Simulation summary

[PET-OMat-S (machine-learned potential)] FeRhCo2 (P4/mmm): bulk modulus K = 121 GPa
[MACE-MPA-0 (machine-learned potential)] Cd3ZnSe3Te (Pmm2): bulk modulus K = 41 GPa
[vdW-DF-C09] FePd2Ni (P2/m): bulk modulus K = 211 GPa
[PBEsol] RaNiCl6 (R-3m), at the lattice parameters of RaPdCl6: bulk modulus K = 16 GPa
[MACE-MPA-0+D3(BJ) (machine-learned potential)] Y3NbO7 (Pnma): bulk modulus K = 133 GPa
[PBEsol] Mg2HgS2Te (Cm): bulk modulus K = 50 GPa
[r2SCAN] ScAuHg (P4/mmm), at the lattice parameters of ScAuAg: bulk modulus K = 145 GPa
[PBEsol] PdGeS (Pca21): bulk modulus K = 128 GPa
[LDA] CaAg (Pm-3m): bulk modulus K = 50 GPa
[rVV10] C24H15NF6O8S8 (P-1): bulk modulus K = 29 GPa
[MACE-MPA-0 (machine-learned potential)] SmMnGa (P4/nmm): bulk modulus K = 50 GPa
[HISS] Mo3Ru2Cu3 (R32): bulk modulus K = 229 GPa
[PBEsol] Ti5NbIr6 (Immm), at the lattice parameters of Ti5NbCo6: bulk modulus K = 465 GPa
[Stillinger-Weber (force field)] ordered Hg0.4Zn0.6S0.4Se0.6 (Imm2): bulk modulus K = 66 GPa
[LDA] BaBiO3 (Pm-3m), at 2 GPa: bulk modulus K = 134 GPa; vs experiment: BaBiO3 (C2/m): bulk modulus 157 GPa (high-pressure X-ray diffraction)
[PET-MAD-S 1.6 (machine-learned potential)] BaSrAl4Se4Te4 (C222): bulk modulus K = 27 GPa
[PBEsol] WPt6Ti5 (Cmmm): bulk modulus K = 233 GPa
[GFN1-xTB (tight binding)] ScTi5N6 (C2/m): bulk modulus K = 201 GPa
[r2SCAN] ScYAsSb (R3m): bulk modulus K = 75 GPa
[r2SCAN] V10Fe (C2/m): bulk modulus K = 204 GPa
[PBEsol] Ti3Ni2Al (P4/mmm): bulk modulus K = 144 GPa
[PET-OMat-S (machine-learned potential)] V2WAl (P42/mmc): bulk modulus K = 178 GPa
[PET-OMat-S (machine-learned potential)] KNa2P (Pmmn): bulk modulus K = 16 GPa
[BEEF-vdW] Ca2IrO4 (I4/mmm): bulk modulus K = 141 GPa
[PBEsol] CaRuCuSi2 (I-4m2): bulk modulus K = 119 GPa
[HSE12] CaAgPb2 (P4/nmm): bulk modulus K = 42 GPa
[PBEsol] Ta3MoN2 (P3m1): bulk modulus K = 284 GPa
[rigid-ion Morse (force field)] Al4ZrGeO10 (Amm2): bulk modulus K = 212 GPa
[HSE06] Ca2Cu3Ga (R-3m): bulk modulus K = 57 GPa
[PET-MAD-S 1.6 (machine-learned potential)] ordered Ge0.2Si0.8 (I41/amd): bulk modulus K = 84 GPa
[HSE06] HfCuGa (P-62m): bulk modulus K = 136 GPa
[r2SCAN] NbSi2 (niobium disilicide) (Cmcm): bulk modulus K = 161 GPa; vs experiment: NbSi2 (P6222): bulk modulus 191.5 GPa (single crystal, resonant ultrasound spectroscopy)